Computed values

compound & symmetry & case & theory & remark & result & experimental value \\
\hline
beta-Si$_{3}$N$_{4}$ & P6$_{3}$/m & - & PET-OMat-S (machine-learned potential) & without LO-TO splitting & highest-frequency Γ mode without LO–TO splitting 1028 cm^-1 & highest zone-centre phonon 1047 cm⁻¹ (Raman) \\
NiAg2Hg & C2/m & +1.6% biaxial strain in the (100) plane, other dimensions held & MACE-MPA-0 (machine-learned potential) & - & strain energy per atom 5.696 meV/atom; direction-averaged in-plane stress σ$_{ip}$ (positive for tension) 3.174 GPa & - \\
trigonal SnSi$_{2}$ & P3m1 & - & DFT-PBE & - & average volume per atom 25.3 Å³/atom & - \\
Fe & I4/mmm & - & RPBE & - & total magnetic moment per atom 0.00 μB per atom & Fe (bct, I4/mmm): saturation moment per atom 2.2 μB (40 K, 0.8 nm film on MgO(001), Au capped, polarised neutron reflection) \\
orthorhombic AlIn$_{4}$P$_{5}$ & Imm2 & under 4 GPa & DFT-PBE & - & unit cell dimension a 4.066 Å; b-axis lattice constant 20.34 Å; unit-cell edge length c 5.743 Å; mass per unit volume 4.482 g/cc; avg. NN distance r$_{NN}$ 2.452 Å; d$_{min}$(P–first shell) 2.346 Å & - \\
trigonal MgB$_{2}$Br$_{8}$ & P$\bar{3}$m1 & - & PBEsol+D3 & doubtful & effective mass of electrons 0.85 m_0 & - \\
orthorhombic SnGe$_{2}$O$_{6}$ & C222 & - & DFT-PBE & - & formation energy -1.42 eV per atom & - \\
orthorhombic Pb$_{2}$SbNbO$_{6}$ & Amm2 & biaxially strained by +0.8% in the (001) plane & DFT-PBEsol & - & hole eff. mass (directional harmonic avg.) 0.940 m_0; strain energy per atom 1.134 meV/atom; direction-averaged in-plane stress σ$_{ip}$ (positive for tension) 1.741 GPa & - \\
trigonal Al$_{2}$Se$_{3}$ & P$\bar{3}$m1 & - & PBE+D3(BJ) & - & average volume per atom 21.4 Å³/atom & Al2Se3 (Cc): volume 24.63 Å³/atom (diffraction) \\
orthorhombic MnLaSi$_{2}$ & Cmcm & +3.6% biaxial strain in (100), no Poisson relaxation & LAK & - & N(E) within ~0.2 eV of E$_{F}$ 0.447 states/eV per atom; spin polarization near the Fermi level -23.66 %; largest atomic spin magnetic moment 3.547 μB & unstrained MnLaSi2 (TbFeSi2 type, Cmcm): ordered moment 2.07 μB (for Mn, neutron diffraction) \\
trigonal LiNaS$_{2}$ & P3m1 & - & WC & - & effective mass of electrons 0.51 m_0 & - \\
cubic SnN & Fm$\bar{3}$m & - & DFT-PBEsol & - & elastic stiffness c44 48.05 GPa; ν$_{H}$ 0.353; longitudinal wave speed c$_{L}$ in a polycrystal 5.177 km s⁻¹; polycrystalline transverse sound velocity 2.466 km s⁻¹; θ$_{D}$ from elastic constants 341.5 K & - \\
tetragonal Bi$_{2}$OTe$_{2}$ & P4/nmm & - & r2SCAN+D3(BJ) & - & computed band gap E$_{g}$ 0.77 eV & - \\
Ti$_{2}$Se$_{3}$S & - & two-dimensional crystal & PET-MAD-S 1.6 (machine-learned potential) & - & formation energy -1.34 eV per atom & - \\
Cd7ZnS8 & P3m1 & -0.8% biaxial strain in the (11-20) plane & HSE06@PBE & - & computed band gap E$_{g}$ 2.19 eV & - \\
spinel CdCr2Se4 & Fd-3m & - & DFT-PBEsol & - & largest atomic spin magnetic moment 2.949 μB & - \\
BaCaSn2O6 & #123 & - & rVV10 & - & computed direct band gap 1.339 eV & - \\
rhombohedral SnMgAs$_{2}$ & R3m & - & MACE-MPA-0 (machine-learned potential) & - & average volume per atom 28.7 Å³/atom & - \\
tetragonal Zr$_{3}$HfO$_{8}$ & I$\bar{4}$2m & - & DFT-r2SCAN & doubtful: it includes the strain energy of another functional's geometry & formation energy -3.80 eV per atom & - \\
NbMoS3Se & - & sheet, -1.5% uniaxial strain along a shortest lattice vector & DFT-PBEsol & - & computed band gap E$_{g}$ 0.00 eV & - \\
monoclinic Zn$_{2}$SeTe & Pm & Pm ordering, 44% unlike pairs & DFT-PBE & doubtful: it includes the strain energy of another functional's geometry & energy measured from that of the Pm ordering with an unlike-pair fraction of 56% 5.896 meV/atom & - \\
Fe5B2Si & I4/mcm & - & DFT-PBE & - & formation energy -0.34 eV per atom & - \\
Sc2GeSiO7 & Cm & +0.8% biaxial strain in the (010) plane & PET-OMAD-S (machine-learned potential) & - & strain energy per atom 1.035 meV/atom; direction-averaged in-plane stress σ$_{ip}$ (positive for tension) 1.716 GPa & - \\
trigonal SnSi$_{3}$ & P3 & - & DFT-PBE & - & average volume per atom 23.8 Å³/atom & - \\
trigonal AlInCu$_{2}$O$_{4}$ & P$\bar{3}$m1 & - & PW91 & - & computed band gap E$_{g}$ 0.74 eV & - \\
wurtzite CuI & P63mc & - & DFT (LDA) & - & formation energy -0.33 eV per atom & CuI (marshite, F-43m): formation enthalpy -0.351 eV/atom (298 K) \\
orthorhombic W$_{5}$GeSi$_{9}$ & Fmm2 & uniaxially strained by -1.6% along [010] & DFT-PBE & - & strain energy per atom 5.139 meV/atom; stress along the uniaxial loading direction (positive for tension) -7.409 GPa & - \\
cubic Al$_{2}$CuRh & Fm$\bar{3}$m & - & DFT-PBE & - & wavenumber of the lowest-lying optical phonon at the Brillouin zone centre (negative if imaginary) 129.7 cm^-1 & - \\
TiTaSi4 & F222 & -1.6% uniaxial strain along [100] & MACE-MPA-0 (machine-learned potential) & - & strain energy per atom 3.554 meV/atom; stress along the uniaxial loading direction (positive for tension) -4.971 GPa & - \\
monoclinic Ga$_{2}$InYO$_{6}$ & Cm & uniaxially strained by -2.4% along [100] & PET-OMAD-S (machine-learned potential) & - & strain energy per atom 2.441 meV/atom; stress along the uniaxial loading direction (positive for tension) -2.584 GPa & - \\
rock-salt InAs & - & biaxially strained by -0.8% in the (111) plane & DFT-r2SCAN & - & N(E) within ~0.2 eV of E$_{F}$ 0.538 states/eV per atom; Fermi velocity averaged over the Fermi surface 7.942 10⁵ m/s; strain energy per atom 1.065 meV/atom; direction-averaged in-plane stress σ$_{ip}$ (positive for tension) -1.006 GPa & - \\
cubic Cs$_{2}$SiF$_{6}$ & Fm$\bar{3}$m & uniaxially strained by +2% along [111] & DFT (LDA) & - & average volume per atom 17.9 Å³/atom & unstrained Cs2SiF6 (Fm-3m): volume 19.52 Å³/atom (diffraction) \\